Simulation summary

SCAN predicts that ordered Sc0.5In0.5N (#25) (-1.5% (001) biaxial strain) has an average electron effective mass of 0.43 m0.
DFT (PBEsol) gives magnesium metaniobate (#136) (-1.5% (001) biaxial strain) a volume per atom of 11 Å³/atom. Measurements on unstrained MgNb2O6 (Pbcn) find a volume of 11.31 Å³/atom (diffraction).
DFT (PBEsol) predicts that LuWAs3 (#167) (at 8 GPa) has a volume per atom of 19 Å³/atom.
DFT-LDA predicts that VTaSi2 (#47) has a longest V–X distance (X = first-shell neighbor) of 2.891 Å.
PET-OMat-S (machine-learned potential) predicts that Ge4SnC3 (#156) (+1.5% (0001) biaxial strain) has a volume per atom of 17 Å³/atom.
DFT-LDA gives iron arsenide sulfide (#14) a smallest first-neighbour distance of arsenic of 2.331 Å and a longest As–X distance (X = first-shell neighbor) of 2.380 Å.
PBE+D3(BJ) gives Ag3Cu3Sn2 (Pm) (remark: doubtful: it includes the strain energy of another functional's geometry) a formation energy of 0.0 eV atom⁻¹.
PET-OMAD-S (machine-learned potential) predicts that HfZrO4 (Pc) (+1.5% biaxial strain in the (100) plane, other dimensions held) has an E_strain of 7.452 meV atom⁻¹ and a direction-averaged in-plane stress σ_ip (positive for tension) of 6.736 GPa.
DFT-LDA predicts that Pb2GeSi (R3m) (on the lattice of Sn2GeSi) has a calculated band gap of 0.0 eV.
r2SCAN meta-GGA gives zinc-blende CdS (F-43m) a bulk modulus of 61 GPa. As measured, CdS (P63mc) has a bulk modulus of 61.5 GPa.
DFT (PBE) predicts that CuZnS2 (#156) (+3% (0001) biaxial strain) has a volume per atom of 20 Å³/atom.
DFT (PBEsol) gives KMg7 (#187) a ρ of 1.673 g/cm³, a mean nearest-neighbor separation of 3.227 Å, a lattice parameter a of 6.733 Å, a c of 5.292 Å and an average distance from the K site to its 12 nearest neighbors of 3.363 Å.
HSE06@PBE gives sinoite (disilicon dinitride oxide) (uniaxial strain ε = +3% along [010]) a calculated band gap of 6.3 eV.
DFT (PBE) gives chromium(III) nitride (#139) (uniaxial strain ε = -0.8% along [110]) a volume per atom of 9 Å³/atom. When unstrained CrN (Fm-3m) is measured, the volume is 8.92 Å³/atom (diffraction).
DFT (PBE) gives HfVO4 (P-421m) a ρ of 7.162 g/cm³, a mean nearest-neighbor separation of 1.955 Å, a lattice parameter a of 4.713 Å, a c of 6.125 Å and an average distance from the Hf site to its 6 nearest neighbors of 2.082 Å.
DFT (PBE) gives CuInTe2 (C2/m) a volume per atom of 25 Å³/atom. When CuInTe2 (I-42d) is measured, the volume is 29.33 Å³/atom (diffraction).